Computed values

* K3VTe4 (I-43m): r2SCAN+rVV10 volume 36.6 Å3/atom
* Rb2KMoF6 (Fm-3m): r2SCAN+U volume 18.7 Å3/atom [experimental value: volume 17.69 Å³/atom (diffraction)]
* Ca2Ir2Al (C2/c): r²SCAN volume 20.8 Å3/atom
* K3NaV2O7 (C2/m): r²SCAN volume 16.0 Å3/atom
* Na2CO3·10H2O (Cc): r2SCAN+rVV10 volume 8.4 Å3/atom [experimental value: volume 8.81 Å³/atom (diffraction)]
* V4O3F9 (P1): r2SCAN+U volume 12.6 Å3/atom
* HfPdZn (P-62m): r²SCAN volume 16.9 Å3/atom
* NbV2Ge6 (C222): r²SCAN volume 15.1 Å3/atom
* C3H9Cl2N5 (P-1): r2SCAN+rVV10 volume 10.3 Å3/atom [experimental value: volume 10.61 Å³/atom (293 K, diffraction)]
* BaSe3 (C2/m): r2SCAN+rVV10 volume 28.9 Å3/atom [experimental value: BaSe3 (P-421m): volume 28.15 Å³/atom (diffraction)]
* K2CdHBr5 (Cmc2_1): r2SCAN+rVV10 volume 28.1 Å3/atom
* Ba2Rh3Sn (R-3m): r²SCAN volume 22.1 Å3/atom
* Cu3MgCo4O12 (Im-3): r2SCAN+U volume 8.7 Å3/atom
* CaScMg2Au4 (R-3m): r²SCAN volume 19.6 Å3/atom
* Cs3Np2OCl10 (C2/m): r2SCAN+U volume 34.8 Å3/atom
* Y3Pt2Sn3 (P-62m): r²SCAN volume 23.5 Å3/atom
* CePr3N4 (Cmmm): r²SCAN volume 17.3 Å3/atom
* Ba5Sb2O2 (C2/m): r2SCAN+rVV10 volume 33.5 Å3/atom
* CaSc2Pt3 (P4/mmm): r²SCAN volume 18.8 Å3/atom
* Ti2MnRh5 (Pbam): r²SCAN volume 14.1 Å3/atom
* Y3Cu2CmO8 (P4mm): r²SCAN volume 12.5 Å3/atom
* HfCuGa (P6_3/mmc): r²SCAN volume 16.0 Å3/atom
* Pd6Pt5Sn (Cmmm): r²SCAN volume 15.4 Å3/atom
* CaLaFe2O6 (P2_1/m): r2SCAN+U volume 11.5 Å3/atom [experimental value: CaLaFe2O6 (P-1): volume 12.11 Å³/atom (diffraction)]